Computed values

- Ti₃CaSr₂O₉ (P4/mmm): GGA-PBEsol computed direct band gap 2.214 eV
- SnMgS2 (P4mm), on the lattice of SnCdS2: LDA computed direct band gap 0.640 eV
- CdZn3S3Se (P3m1), +3% biaxial strain in the (0001) plane: PBE0@PBE computed direct band gap 3.171 eV
- GeSi6C7 (R3m): GFN1-xTB (tight binding) computed direct band gap 2.992 eV
- SnSiO₄ (P2₁), with the lattice vectors of GeSiO₄: HSE06@PBE computed direct band gap 4.321 eV
- CdMgS₂ (R3̄m), -0.8% uniaxial strain parallel to [112̄0]: GLLB-SC computed direct band gap 2.996 eV
- GaIn₃As₄ (P4̄3m): HSEsol computed direct band gap 0.214 eV; vs experiment: GaIn3As4 (alloy, F-43m): band gap 0.57 eV (13 K, photoluminescence)
- hexagonal Ge2Sb2Te5 (P-3m1), -2% biaxial strain in the (0001) plane: TASK computed direct band gap 0.211 eV; vs experiment: unstrained Ge2Sb2Te5 (hexagonal, P-3m1): optical gap 0.5 eV
- BiHfBaNaO₆ (F4̄3m): LDA computed direct band gap 1.222 eV
- Al₄CdO₇ (C2/c), +2.4% uniaxial strain parallel to [100]: WC computed direct band gap 3.113 eV
- MoSSe, sheet, +2.4% biaxial strain in its plane: HSE06@PBE computed direct band gap 1.965 eV
- BiNaK₂F₆ (P4/mmm), 3 GPa: rev-vdW-DF2 computed direct band gap 3.298 eV